DFT results

According to GGA-PBE, PbSrHf₂O₆ (I4̄2m) has an enthalpy of formation of -2.91 eV per atom.

Experimentally, LaSi (Pnma) has a volume of 25.16 Å³/atom (diffraction). At the PET-OMat-S (machine-learned potential) level, lanthanum monosilicide (Cmcm) shows a cell volume per atom of 25.8 A^3/atom.

At the PBE0 level, tetragonal perovskite lead titanium oxide (-2.25% uniaxial strain along [001]) shows a theoretical bandgap of 3.89 eV.

According to GGA-PBEsol, rhombohedral perovskite rubidium germanium iodide (+3% biaxial strain in the (10-10) plane) has an average in-plane normal stress (+ tensile, − compressive) of 0.638 GPa.